r2SCAN meta-GGA run on RhAl3 in Pm-3m finished: mean atomic volume = 14.2 Å³/atom
DFT (PBEsol) run on δ′-niobium nitride in No. 194, -2% biaxial strain in the (0001) plane finished: mean atomic volume = 10.1 Å³/atom; vs measured: unstrained NbN (P63/mmc): volume 10.55 Å³/atom (diffraction)
vdW-DF-C09 run on matlockite-type SrFBr in No. 129 finished: mean atomic volume = 20.9 Å³/atom
DFT (PBE) run on ordered AlSb0.75P0.25 in No. 215 finished: mean atomic volume = 27.6 Å³/atom